Computed values

Within DFT-PBEsol, ZnCd$_6$S$_2$Se$_5$ (space group #160) is found to have a computed minimum direct band gap of 0.563 eV.
PbCsBr$_3$ (space group #167) was studied in rSCAN, where its computed minimum direct band gap equals 2.338 eV.
CuAu-ordered GaCuSe$_2$ was studied in ωB97X, where its computed minimum direct band gap equals 5.299 eV. In the lab, GaCuSe2 (I-42d) shows a band gap of 1.68 eV (bulk).
Within DFT (LDA), AlGaNP (space group #26) is found to have a computed minimum direct band gap of 0.293 eV.
AlGaNAs (space group #9) was studied in DD-RSH-CAM, where its computed minimum direct band gap equals 2.047 eV.
Within DFT (LDA), chalcostibite CuSbS2 (space group Pnma) (at 6 GPa) is found to have a computed minimum direct band gap of 0.917 eV. In experiments on CuSbS2 (orthorhombic chalcostibite, Pnma) at ambient pressure, the smallest direct gap is 1.41 eV (powder, UV-VIS-NIR diffuse reflectance).
Within GLLB-SC, chalcopyrite BeSiAs$_2$ (space group #122) is found to have a computed minimum direct band gap of 1.766 eV.
Within DFT-HSE06, Cs$_5$H$_4$F (space group #166) is found to have a computed minimum direct band gap of 3.537 eV and a hole effective mass m$_h$* harmonically averaged over directions of 1.167 mₑ.
ZnBeTe$_2$ (space group #31) was studied in PBE0, where its computed minimum direct band gap equals 3.353 eV.
LaK$_2$RbCl$_6$ (space group #146) (uniaxial ε_[0001] = +4.5%, ε$_⊥$ = 0) was studied in rSCAN, where its computed minimum direct band gap equals 5.229 eV.
Within DFT-HSE06, CdZnSr$_2$O$_2$Se$_2$ (space group #8) is found to have a computed minimum direct band gap of 2.760 eV and a hole effective mass m$_h$* harmonically averaged over directions of 0.468 mₑ.
Pb$_3$STe$_2$ (space group #164) was studied in DFT (LDA), where its computed minimum direct band gap equals 0.644 eV.